Calculated properties

compound	space group	case	method	remark	result	observed
F6KMg2Na	P4/mmm, #123	oxygen substitutional on fluorine (O_F) (2-fold site), with 8.33% oxygen	PBEsol	-	calculated largest E_g near the Fermi energy 4.843 eV; calculated ε(lowest unoccupied) − ε(highest occupied) 0.000 eV	-
AlCu3	P4/mmm, #123	neutral copper on the aluminum site (Cu_Al), cell size N_atoms = 32	PBEsol	-	average outward breathing displacement of the defect's nearest neighbours -0.014 Å; greatest distance moved by any host atom 0.017 Å	-
(110)-oriented palladium surface	Fm-3m, #225	film thickness 4.2 Å	PBEsol	-	calculated band gap 0.00 eV	bulk Pd (Fm-3m): band gap = 0 eV (a metal, no gap)
AlInSb2	P3m1, #156	neutral indium self-interstitial (In_i), 36 atoms per supercell, pure elements as reference	LDA	doubtful: it includes the strain energy of another functional's geometry	defect formation energy 1.08 eV	-
(010)-oriented NiPtSi2 surface	Pmn21, #31	film thickness 10.8 Å	PBE	-	surface energy 1.72 J m-2	-
Cd2IP	P3m1, #156	-	LDA	doubtful: the k-mesh, or the interpolation on it, may be too coarse	calculated largest E_g near the Fermi energy 0.557 eV	-
TaNb2C3	P-3m1	Ti substituting for Nb, 1 in 8	PBEsol	-	N(E) within ~0.4 eV of E_F 0.342 states/eV per atom	-
Cu2O	Pn-3m	Ni substituting for Cu, 1 in 16	PBEsol	-	cell spin magnetic moment 0.983 Bohr magnetons; highest spin magnetic moment among all atomic sites 0.484 Bohr magnetons	-
chalcopyrite CuInSe2	I-42d	(110) surface, 4.2 Å film	AM05	-	ionization energy 5.21 eV	CuInSe2 (I-42d): ionisation energy = 5.65 eV (single crystal, (011) face, photoelectron spectroscopy)
BaAu2	P6/mmm	(11-20) surface, 12.0 Å film	r2SCAN	-	work function 3.16 eV	-
2H delafossite copper indium oxide	-	neutral copper on the indium site (Cu_In), cell size N_atoms = 32	r2SCAN	-	cell spin magnetic moment 2 Bohr magnetons; highest spin magnetic moment among all atomic sites 0.827 Bohr magnetons	-
GeS4Sn	P2/m, #10	freestanding sheet, number of layers: 3	PBE+D3(BJ)	-	ionization energy 6.43 eV	-